Computed values

Calculations on Cd5HgS3Te3 in Cm (biaxial ε_∥ = -0.8%, (001) plane) with PET-MAD-S 1.6 (machine-learned potential) yield an average volume per atom of 30 A^3/atom.
With DFT-LDA, we obtain for GaAlAs2 in P-4m2 (+1.8% shear, axes [100] and [001]) an effective mass of electrons of 0.07 mₑ.
Calculations on Ba3Ga3Si2SbO14 in P321 with r2SCAN meta-GGA yield a ΔH_f of -2.7 eV atom⁻¹.
Calculations on VPt3 in Pmmn with RPA@PBEsol (remark: doubtful: it includes the strain energy of another functional's geometry) yield a ΔH_f of -0.5 eV atom⁻¹. In experiments on VPt3 (I4/mmm), the formation enthalpy is -110 kJ/mol (direct synthesis calorimetry at 1473 K).
With DFT-LDA, we obtain for strontium copper oxychloride (Sr2CuO2Cl2) in I4/mmm (+2% uniaxial strain parallel to [110]) a density of states within about 0.2 eV of the Fermi energy of 0.137 states/eV per atom, an energy difference ΔE with respect to the unstrained lattice of 3.496 meV per atom and a longitudinal stress in uniaxial tension (+) or compression (−) of 3.405 GPa.
With DFT (PBEsol), we obtain for Nb2V2Si3 in C2/m a ΔH_f of -0.4 eV atom⁻¹.
Calculations on YFe2C2 in I4/mmm with DFT (PBEsol) yield a lowest zone-center optical phonon frequency (negative if imaginary) of 128.1 cm⁻¹.
With DFT-LDA, we obtain for K2CaCl4 in I4/mmm an effective mass of electrons of 0.43 mₑ.
With PET-OMat-S (machine-learned potential), we obtain for Mn2RuGaN in P4/mmm a single-crystal elastic constant C44 of 85.10 GPa, a Poisson's ratio (Voigt–Reuss–Hill average) of 0.274, a longitudinal sound velocity v_l (polycrystalline) of 5.788 km s⁻¹, a shear sound speed (polycrystalline) of 3.228 km s⁻¹ and a Θ_D (elastic) of 472.9 K.
Calculations on ScAg2O4 in I41/a with MACE-MPA-0 (machine-learned potential) (remark: without LO-TO splitting) yield a highest-frequency Γ mode without LO–TO splitting of 527 cm⁻¹.
Calculations on Mn4CdGaC2 in P-6m2 (lattice fixed to that of Mn4ZnGaC2) with SCAN yield a density of states within about 0.2 eV of the Fermi energy of 0.347 states/eV per atom, a spin polarisation near the Fermi level of -37.13 % and a highest spin magnetic moment among all atomic sites of 2.689 μB.
Calculations on Pb2Mg2SSe3 in P4mm (biaxial ε_∥ = +3%, (110) plane) with DFT (PBEsol) yield an effective mass of electrons of 0.53 mₑ.
Calculations on AgHg5Cu in I4mm with MACE-MPA-0 (machine-learned potential) yield an average volume per atom of 22 A^3/atom.
Calculations on CH3Cl in P2_1/c with DD-r²SCANH yield a calculated band gap of 9.4 eV.
Calculations on Ta2Nb9 in C2/m (+3% uniaxial strain along [001]) with DFT (PBEsol) yield an average volume per atom of 18 A^3/atom.
Calculations on ZnCd3Ta2Pd18 in I4mm with r2SCAN meta-GGA yield a theoretical density of 11.99 g/cm3, an average nearest-neighbor distance of 2.743 angstrom, an a-axis length of 5.571 angstrom, a c-axis length of 23.92 angstrom and an average Zn-site bond length (12 nearest neighbors) of 2.793 angstrom.